| Formula | Symmetry | Case | Functional | Remark | Result | expt. |
|---|---|---|---|---|---|---|
| ZrTiGe2As2 | P4mm, #99 | - | hybrid DFT (HSE06) | - | volume per atom 17.5 Å^3/atom | - |
| Ag2Cu | I4/mmm | - | PBEsol+SOC | - | average DOS within approximately ±0.2 eV of the Fermi level 0.287 states/eV per atom; mean Fermi velocity ⟨v_F⟩ 10.43 10⁵ m/s | - |
| LiCd2AlSe4 | I-42m | - | PET-MAD-S 1.6 (machine-learned potential) | without LO-TO splitting | highest-frequency Γ mode without LO–TO splitting 351 cm^-1 | - |
| Al2In4PSb5 | P3m1, #156 | -3% (0001) biaxial strain | DFT (r2SCAN) | - | lowest optical phonon frequency at Γ (imaginary shown as negative) 24.15 cm^-1 | - |
| Ir3Ru | I4/mmm, #139 | - | DFT (PBEsol) | - | ab-plane electron-phonon resistivity at room temperature 5.290 micro-ohm cm; c-axis resistivity due to electron-phonon scattering at room temperature 5.480 micro-ohm cm; electron-phonon interaction constant lambda 0.434; electronic mean free path at room temperature 7.963 nm | - |
| Ga5Au | P-62m, #189 | - | MS-B86bl | - | ΔH_f -0.02 eV atom⁻¹ | - |
| Al4CoLaGe2 | R-3m, #166 | - | DFT (r2SCAN) | - | lowest optical phonon frequency at Γ (imaginary shown as negative) 89.58 cm^-1 | - |
| VNb2TiN4 | Pmm2, #25 | - | mBEEF | - | average DOS within approximately ±0.2 eV of the Fermi level 0.418 states/eV per atom | - |
| Ga3Pd2La | P6/mmm, #191 | - | DFT (PBEsol) | - | ΔH_f -0.79 eV atom⁻¹ | - |
| ordered Ge0.125Si0.875 | I-42m, #121 | +2% (001) biaxial strain | DFT (r2SCAN) | - | energy relative to the unstrained structure 8.781 meV per atom; half-trace of the in-plane stress tensor (compression negative) 3.395 GPa | - |
| NiRh2YB | P4/mmm, #123 | +1% [100] uniaxial strain | hybrid DFT (HSE06) | - | theoretical band-gap energy 0.00 eV | - |
| Ca3Sr3As4P2 | P-62m | - | MACE-MPA-0 (machine-learned potential) | - | c44 26.01 GPa; Hill-averaged Poisson ratio 0.252; v_L (polycrystal) 4.664 km s⁻¹; isotropic aggregate V_S 2.685 km s⁻¹; elastic Debye temperature θ_D 292.6 K | - |
| ordered InAs0.5Sb0.5 | P-4m2, #115 | - | PBEsol+D3 | - | theoretical band-gap energy 0.00 eV | InAs0.5Sb0.5 (alloy, zinc blende, F-43m): band gap 0.11 eV (film, 5 K, magneto-infrared transmission) |
| Ag2BaTe2 | I4/mmm, #139 | - | PET-OMAD-S (machine-learned potential) | - | c44 11.49 GPa; Hill-averaged Poisson ratio 0.337; v_L (polycrystal) 3.038 km s⁻¹; isotropic aggregate V_S 1.508 km s⁻¹; elastic Debye temperature θ_D 165.9 K | - |
| 1T-TiTe2 | - | +1% [1-100] uniaxial strain | SCAN+rVV10 | - | theoretical band-gap energy 0.00 eV | unstrained TiTe2 (P-3m1): band gap 0 eV (metallic, no gap) |
| Au2As | Immm, #71 | - | DFT (PBEsol) | - | average DOS within approximately ±0.2 eV of the Fermi level 0.329 states/eV per atom; mean Fermi velocity ⟨v_F⟩ 8.280 10⁵ m/s; intraband plasma frequency ω_p (isotropic average) 5.738 eV; orientation-averaged ρλ product 13.03 10⁻¹⁶ Ω m² | - |
| InYO3 | Pnma, #62 | biaxially strained by +3% in the (001) plane, cell otherwise fixed | r2SCAN+D3(BJ)-ATM | - | energy relative to the unstrained structure 26.52 meV per atom; half-trace of the in-plane stress tensor (compression negative) 10.26 GPa | - |
| ordered PbGe0.5Sn0.5 | Pmm2, #25 | at a pressure of 4.5 GPa | DFT-LDA | - | volume per atom 29.5 Å^3/atom | - |
| NiPdO2 | R-3m, #166 | -1% (0001) biaxial strain | hybrid DFT (HSE06) | without LO-TO splitting | highest-frequency Γ mode without LO–TO splitting 644 cm^-1 | - |
| pyrite-type SiN2 | - | +2% [111] uniaxial strain | M05 | - | theoretical band-gap energy 6.99 eV | - |
| Sr2PtCuAs2 | P-6m2 | - | WC | - | ΔH_f -0.92 eV atom⁻¹ | - |
| SrMg2As2 | I4/mmm | - | DFT-LDA | - | energy at which optical absorption first reaches 10 per micrometre 1.837 eV; reflectivity at 589 nm 44.98 %; refractive index at a wavelength of 589 nm 4.685; extinction coefficient κ (λ = 589 nm) 1.318; refractive index at a wavelength of 193 nm 0.975; extinction coefficient κ (λ = 193 nm) 2.089 | - |
| Sn2HgSe2Te | P3m1, #156 | lattice fixed to that of PbSn2Se2Te | rev-vdW-DF2 | - | average DOS within approximately ±0.2 eV of the Fermi level 0.170 states/eV per atom | - |
| Y4GaInN6 | Cm, #8 | - | mBJ | - | theoretical band-gap energy 2.34 eV | - |
| MgCN2 | R-3m, #166 | biaxially strained by +2% in the (0001) plane, cell otherwise fixed | DFT (r2SCAN) | - | static dielectric constant κ 8.7 | - |
| rhombohedral Sb | R-3m, #166 | -0.5% (11-20) biaxial strain | r2SCAN+D3(BJ)-ATM | doubtful: the k-mesh, or the interpolation on it, may be too coarse | average DOS within approximately ±0.2 eV of the Fermi level 0.054 states/eV per atom | - |
| GaLiSSe | I212121, #24 | - | DFT (r2SCAN) | - | volume per atom 21.6 Å^3/atom | - |
| CdTlCl | P4/nmm | - | hybrid DFT (HSE06) | - | theoretical band-gap energy 0.00 eV | - |
| Co4AlIn2Ge | Pmmm | +4.5% biaxial strain in the (001) plane | DFT (PBEsol) | without LO-TO splitting | highest-frequency Γ mode without LO–TO splitting 281 cm^-1 | - |
| A15 AuTa3 | - | -1% (001) biaxial strain | DFT (r2SCAN) | without LO-TO splitting | highest-frequency Γ mode without LO–TO splitting 227 cm^-1 | - |
| ordered Hg0.2Zn0.8S | I-4m2, #119 | - | DFT (PBEsol) | - | orientationally averaged effective hole mass (harmonic average) 0.329 m_0; Hill shear modulus 29.36 GPa; Young's modulus (Voigt–Reuss–Hill average) 77.88 GPa; c11 121.5 GPa; c12 38.14 GPa | - |
| CdCaOSe | P63mc, #186 | - | hybrid DFT (HSE06) | - | lowest optical phonon frequency at Γ (imaginary shown as negative) 45.77 cm^-1 | - |